Calculated properties

| Compound | Symmetry | Case | Functional | Remark | Result | lab value |
|---|---|---|---|---|---|---|
| PtNi4Si5 | P4/mmm, #123 | - | DFT (PBEsol) | - | lowest zone-center optical phonon frequency (negative if imaginary) 24.36 cm-1 | - |
| Mn2AsBr | R3m, #160 | - | rev-vdW-DF2 | - | magnetization M 0.00 μB/atom | - |
| Sn4S5Se3 | P3m1, #156 | - | PET-MAD-S 1.6+D3(BJ) (machine-learned potential) | - | lowest zone-center optical phonon frequency (negative if imaginary) 17.66 cm-1 | - |
| Zr2SSe3 | P-3m1 | P-3m1 order with 12% unlike pairs | rev-vdW-DF2 | - | E_f -1.46 eV per atom | - |
| Nb5As4 | I4/m, #87 | - | SCAN | doubtful: it includes the strain energy of another functional's geometry | E_f -0.69 eV per atom | - |
| RhCo | R-3m | +3% biaxial strain in the (0001) plane | DFT (PBE) | - | out-of-plane strain normal to (0001) -1.623 % | - |
| Al2PAs | R3m | - | PET-OMat-S+D3(BJ) (machine-learned potential) | - | Hill shear modulus 42.62 GPa; E_VRH 108.8 GPa; C11 146.4 GPa; C12 53.14 GPa; C13 43.65 GPa; C33 155.8 GPa | - |
| Sb2SSeI2 | P2_1/m, #11 | -1.6% strain applied along the [001] axis | PBE+D3(BJ) | - | electron band mass 0.34 m₀ | - |
| CuBiV2O7 | C2 | - | PET-OMAD-S (machine-learned potential) | without LO-TO splitting | highest phonon wavenumber at q = 0 (without LO–TO splitting) 821 cm-1 | - |
| Pb4SSeTe2 | Pm, #6 | - | rev-vdW-DF2 | - | E_f -0.48 eV per atom | - |
| Al2SeS | - | sheet | DFT (PBEsol) | - | electron affinity (EA) 3.98 eV | - |
| Sr3ReH7 | P6_3/mmc, #194 | +3% [0001] uniaxial strain, lateral dimensions fixed | HSE06@PBE | - | theoretical Eg (direct) 1.835 eV | - |
| InAl3P2As2 | Pm, #6 | biaxially strained by +2.4% in the (001) plane, cell otherwise fixed | DFT (PBE) | doubtful | static dielectric constant ε0 12.9 | - |
| IrCu | P-6m2, #187 | -1.5% strain applied along the [1-100] axis | DFT (PBEsol) | - | unit-cell edge length a 2.629 Å; c-axis lattice parameter 4.289 Å; D_calc 16.36 g/cm³; mean nearest-neighbour distance 2.629 Å; shortest Cu nearest-neighbour distance 2.629 Å; first-shell Cu bond distance (max.) 2.672 Å | - |
| Fe3Ni2 | Fmmm, #69 | - | DFT (PBEsol) | - | E_f 0.02 eV per atom | - |
| Hf2MoN3 | P-3m1, #164 | in the Hf2ZrN3 lattice | r2SCAN meta-GGA | - | near-Fermi-level density of states (DOS, window half-width ≈ 0.2 eV) 0.465 states/eV per atom | - |
| HfZrSe4 | - | sheet, +1% biaxial strain in its plane | DFT (PBE) | - | lowest zone-center optical phonon frequency (negative if imaginary) 49.56 cm-1 | - |
| ZrTiSi2 | Pmc2_1, #26 | - | r2SCAN meta-GGA | - | first-shell Ti bond distance (max.) 2.818 Å | - |
| CoVRhO4 | Imma, #74 | - | PBE+U | - | unit-cell edge length a 6.028 Å; unit cell dimension b 6.156 Å; c-axis lattice parameter 8.451 Å | - |
| RhCo2 | P-3m1, #164 | biaxially strained by +2% in the (0001) plane, cell otherwise fixed | SevenNet-l3i5 (machine-learned potential) | - | total energy per atom referenced to zero strain 6.694 meV per atom; ⟨σ∥⟩ (tension positive) 5.124 GPa | - |
| wurtzite BN | - | - | DFT-LDA | - | bulk modulus B 402 GPa | bulk modulus 400 GPa (wurtzite, 300 K) |
| AgAlSSe | Cc, #9 | - | r2SCAN meta-GGA | - | theoretical Eg (direct) 2.113 eV | - |
| Al3BN4 | Pm, #6 | - | PET-OMAD-S (machine-learned potential) | - | atomic volume 9.3 Å³/atom | - |
| AgNO3 | R-3c, #167 | - | DFT (PBEsol) | - | lowest zone-center optical phonon frequency (negative if imaginary) 20.37 cm-1; mean electronic dielectric constant ε∞ 4.228; polarization-averaged long-wavelength refractive index 2.056 | AgNO3 (Pbca): refractive index 1.744 (293 K) |
| TiSiC2 | P3m1, #156 | - | DFT (PBE) | doubtful | harmonic mean of the directional hole effective masses 0.702 m₀ | - |
| BaSrHfSnO6 | P4_2/m, #84 | - | SevenNet-l3i5 (machine-learned potential) | - | highest Γ-point phonon frequency of the simulation cell 774.0 cm-1; ΔE relative to the I-4 configuration 0.886 meV per atom | - |
| Hg | P6/mmm, #191 | - | PBE+D3 | - | near-Fermi-level density of states (DOS, window half-width ≈ 0.2 eV) 0.172 states/eV per atom; mean Fermi speed 10.56 10⁵ m/s | - |
| TiAl2 | Cmmm, #65 | -1.2% strain applied along the [100] axis | MEAM (force field) | - | atomic volume 16.4 Å³/atom | unstrained TiAl2 (Cmmm): volume 16.09 Å³/atom (diffraction) |
| LaFeSi | P4/nmm, #129 | under an applied pressure of 15 GPa | DFT (PBE) | - | near-Fermi-level density of states (DOS, window half-width ≈ 0.2 eV) 0.823 states/eV per atom | - |
| cubic SrTiO3 | Pm-3m | -4.5% biaxial strain in the (001) plane, other dimensions held | GW (G₀W₀@PBE) | - | theoretical Eg (direct) 3.762 eV | unstrained SrTiO3 (cubic perovskite, Pm-3m): smallest direct gap 3.75 eV |
| orthorhombic ZnSiN2 | Pna2_1, #33 | +2% isotropic strain within the (010) plane | HSE06@PBE | - | theoretical Eg (direct) 4.639 eV | - |
| HfZr2TiSi4 | Pm | - | DFT (PBE) | - | near-Fermi-level density of states (DOS, window half-width ≈ 0.2 eV) 0.282 states/eV per atom | - |